WSiC2 (11-20) surface (R3m, #160), 7.7 Å slab; DFT-PBEsol; calculated band gap: 0.00 eV
rock-salt PbSe (Fm-3m), (110) surface, 17.6 Å film; hybrid DFT (HSE06); electron affinity: 3.70 eV [observed: PbSe (Fm-3m): electron affinity 4.2 eV]
WC-type MoN (11-20) surface (P-6m2, #187), 8.5 Å slab; DFT-PBEsol; mean distance to the nearest neighbour: 2.105 Å; distance between the film's outermost nuclei: 6.994 Å; shortest distance between two atoms: 2.064 Å
PbSnO3 (Cmcm, #63); PBEsol0; calculated band gap: 3.77 eV [observed: PbSnO3 (Fd-3m): band gap 2.8 eV (powder, UV-vis diffuse reflectance)]
GaAlTeO6 (100) surface (P-421m, #113), 4.6 Å slab; DFT (r2SCAN); electron affinity: 5.79 eV
CaH2O2 (P-3m1, #164), sheet, 2 layers thick; HSE06@PBE; calculated band gap: 5.37 eV
InAlAsBi (Pmm2, #25), neutral In(Al), 32-atom cell, chemical potentials of the pure elements; DFT-PBEsol; defect formation energy: 0.15 eV
SiO2 (010) surface (Cc, #9), 13.1 Å slab; HSE06@PBE; calculated band gap: 3.56 eV [observed: bulk SiO2 (phase not stated): band gap 9.0 eV (indirect)]
NbMoSe4 (Cm, #8); DFT-PBE (remark: doubtful: it includes the strain energy of another functional's geometry); energy of formation: -0.73 eV per atom
NbW2MoSe8 (P3m1), I substituting for Se (site 4 of 8), 1 in 24; PBE+D3(BJ); lattice constant a: 3.320 Å; lattice constant c: 25.50 Å; mean distance from the doped site to its 3 nearest neighbours: 2.781 Å; change in volume per atom: 0.717 %
La2CuSi (110) surface (P4/mmm, #123), 10.3 Å slab; DFT-PBE; work function: 3.05 eV
GeBi3SbSe7 (P3m1), neutral Sb interstitial, 36-atom cell, from the pure elements; rVV10; defect formation energy: 2.39 eV